First-principles data

| Compound | Space group | Method | Mean atomic volume [Å³ per atom] | expt. |
|---|---|---|---|---|
| ThHTe | No. 129 | r2SCAN | 21.3 | - |
| Ca3Pb2Si3O11 | No. 143 | r2SCAN | 14.6 | - |
| WMoS4 | P-6 | r²SCAN+rVV10 | 18.9 | - |
| MnCu7 | C2/m | r2SCAN | 11.8 | - |
| ZnAlSbTe | No. 29 | r2SCAN | 29.0 | - |
| MgMnGe2O6 | No. 146 | r²SCAN+U | 10.1 | - |
| SbSe | No. 164 | r²SCAN+D4 | 28.3 | - |
| niobium germanide Nb2Ge | No. 70 | r2SCAN | 17.1 | - |
| ScB2C2 | P4/mbm | r2SCAN | 9.1 | - |
| ordered Cd0.5Zn0.5HfN2 | No. 160 | r²SCAN+rVV10 | 12.3 | - |
| MgNi2Sn | Fm-3m | r2SCAN | 14.3 | volume 14.17 Å³/atom (diffraction) |
| NbV3O4(PO4)4 | No. 79 | r²SCAN+U | 11.5 | - |